| Formula | Space group | Case | expt. | Theory | Remark | Result |
|---|---|---|---|---|---|---|
| Ga<sub>4</sub>Sb<sub>3</sub>Bi | Cc, monoclinic | - | - | vdW-DF2 | - | relative energy E<sub>rel</sub> (reference: Pm ordering) 0.174 meV/atom |
| shandite-type Ni<sub>3</sub>Pb<sub>2</sub>Se<sub>2</sub> | - | ε<sub>biax</sub> = +1.5% in the (10-10) plane | - | PBEsol | - | DOS within ~0.2 eV of E<sub>F</sub> 0.551 states/eV per atom; strain-induced change in total energy 2.246 meV/atom; ⟨σ<sub>∥</sub>⟩ (tension positive) 1.340 GPa |
| LaMnO3 | R-3c | spins ferromagnetic | LaMnO3 (R-3c): a = 5.531, c = 13.363 Å (diffraction); LaMnO3 (trigonal R-3c): density 6.785 g/cm³ (polycrystal, XRD Rietveld) | PBEsol | - | cell parameter a 5.505 Å; lattice parameter c 13.19 Å; ρ<sub>calc</sub> 6.961 g/cm³; average nearest-neighbor distance 2.053 Å |
| Ge3N4 | I-43d | -1.2% uniaxial strain along [110] | - | MACE-MPA-0 (machine-learned potential) | - | atomic volume 11.7 A^3/atom |
| CuSnO3 | R-3 | - | - | PBEsol | - | ΔE<sub>f</sub> -1.16 eV/atom |
| Eu<sub>2</sub>Cr<sub>2</sub>MoSi<sub>4</sub> | P2<sub>1</sub>/c, monoclinic | - | - | PBE+U | - | atomic volume 17.4 A^3/atom |
| CdCuGa4O8 | F-43m | - | - | PBEsol | - | ρ<sub>calc</sub> 6.302 g/cm³; average nearest-neighbor distance 2.002 Å; cell parameter a 8.501 Å; average Cu-site bond length (4 nearest neighbors) 2.015 Å |
| SnGeSi4O12 | C2 | at 8 GPa | - | HSE06@PBE | - | computed E<sub>g</sub> (direct) 5.851 eV |
| Al<sub>3</sub>B<sub>5</sub>N<sub>8</sub> | Amm2, orthorhombic | 6 GPa | - | PBEsol+D3(BJ) | - | computed E<sub>g</sub> (direct) 2.604 eV |
| ZrSiO4 | Cmmm | at 3 GPa | - | PBEsol | - | maximum first-shell Si–neighbour separation r<sub>max</sub> 1.878 Å; relative volume change -1.186 % |
| Hf<sub>3</sub>ZrC<sub>2</sub>N<sub>2</sub> | C2/m, monoclinic | - | - | PBE | - | cell parameter a 10.81 Å; lattice constant b 3.261 Å; lattice parameter c 5.644 Å; ρ<sub>calc</sub> 11.51 g/cm³; average nearest-neighbor distance 2.282 Å; conventional unit cell angle β 100.0 degrees |
| AgCu<sub>5</sub>Sn<sub>2</sub> | Pm, monoclinic | ε<sub>biax</sub> = +2% in the (010) plane | - | PBEsol | - | DOS within ~0.2 eV of E<sub>F</sub> 0.282 states/eV per atom; strain-induced change in total energy 4.152 meV/atom; ⟨σ<sub>∥</sub>⟩ (tension positive) 2.417 GPa |
| γ-Li3AsO4 | Pnma | -0.75% biaxial strain in the (001) plane | - | PBE | - | strain-induced change in total energy 0.702 meV/atom; ⟨σ<sub>∥</sub>⟩ (tension positive) -1.045 GPa |
| diniobium nitride | P-3m1, trigonal | - | - | r²SCAN+rVV10 | - | DOS within ~0.2 eV of E<sub>F</sub> 0.366 states/eV per atom; Fermi velocity averaged over the Fermi surface 6.541 10⁵ m/s |
| Ag<sub>2</sub>CuSn | Pmm2, orthorhombic | -0.5% [001] uniaxial strain | - | PBE | - | DOS within ~0.2 eV of E<sub>F</sub> 0.269 states/eV per atom |
| CoAg | P-6m2, hexagonal | - | - | PET-OMat-S (machine-learned potential) | - | bulk modulus K 125 GPa |
| ordered Sn<sub>0.25</sub>Si<sub>0.75</sub>C | P3m1, trigonal | - | - | MACE-MPA-0 (machine-learned potential) | - | atomic volume 11.9 A^3/atom |
| B1 yttrium arsenide | - | -0.75% [001] uniaxial strain | - | PBE | without LO-TO splitting | maximum zone-center phonon frequency (no LO-TO splitting) 187 1/cm |
| Al<sub>2</sub>NP | P3m1, trigonal | ε<sub>biax</sub> = -2% in the (0001) plane | - | PET-OMat-S (machine-learned potential) | - | atomic volume 14.8 A^3/atom |
| HfAuAl | F-43m, cubic | - | - | PBEsol | - | cell parameter a 6.212 Å; ρ<sub>calc</sub> 11.15 g/cm³; average nearest-neighbor distance 2.690 Å |
| hexagonal molybdenum disilicide | - | ε<sub>biax</sub> = +2.4% in the (0001) plane | unstrained MoSi2 (β, CrSi2 type, P6222): a = 4.596, c = 6.55 Å, density 6.32 g/cm³ | PBEsol | - | cell parameter a 4.690 Å; lattice parameter c 6.486 Å; ρ<sub>calc</sub> 6.134 g/cm³; average nearest-neighbor distance 2.545 Å; shortest Si–X distance (X in the first shell) 2.539 Å; maximum first-shell Si–neighbour separation r<sub>max</sub> 2.730 Å |
| Ba2InSbO6 | P4/mmm | - | Ba2InSbO6 (tetragonal): density 7.33 g/cm³ | PBEsol | - | cell parameter a 4.134 Å; lattice parameter c 8.386 Å; ρ<sub>calc</sub> 7.036 g/cm³; average nearest-neighbor distance 2.182 Å |
| thallium manganese fluoride | Pm-3m, cubic | +2.25% [001] uniaxial strain | - | LDA | - | m<sub>e</sub>* 0.47 m_0 |
| CuPt-ordered Ga<sub>0.5</sub>Al<sub>0.5</sub>As | - | +1.5% [0001] uniaxial strain | - | PBE | - | lowest zone-center optical phonon frequency (negative if imaginary) 67.29 1/cm |